Calculated properties

MgZn4S4Te in I-4m2, on the lattice of MgCd4S4Te by PBEsol (remark: doubtful) → harmonic average of the effective mass of holes over crystal directions 0.552 m₀
monoclinic C5H8N4O4 in Cc by SevenNet-0+D3(BJ) (machine-learned potential) → atomic volume 9.0 Å3/atom; vs measured: volume = 9.37 Å³/atom (100 K, diffraction)
FeCo3 in Pm-3m, on the lattice of TiCo3 by LDA → density of states within about 0.2 eV of the Fermi energy 1.178 states/eV per atom, average vF 2.827 10⁵ m/s, spin polarisation near the Fermi level -59.84 %, largest on-site spin moment 2.513 μ_B
trigonal Ca3In3Sn2VO14 in P321 by mBJ → theoretical band gap Eg 2.73 eV
trigonal Pd2AuCoSn4 in P-3m1 by PBEsol → lowest ω_opt(Γ) (< 0 if imaginary) 63.90 cm^-1
cubic Cu6PbWSe8 in F-43m by TPSSh (remark: doubtful: the run may have ended in a false, metastable or unconverged electronic or spin state) → theoretical band gap Eg 0.23 eV
Y2IrPd3 in R-3m, at 12 GPa by r2SCAN → cell parameter a 5.214 Å, length of lattice vector c 13.12 Å, ρ 11.12 g/cm3, nearest-neighbor distance averaged over all atoms 2.765 Å, d_min(Ir–first shell) 2.655 Å, maximum first-shell bond length around iridium 2.655 Å
rhombohedral In2Ga5P7 in R3m, +3% uniaxial strain along [0001] by LDA → theoretical band gap Eg 0.61 eV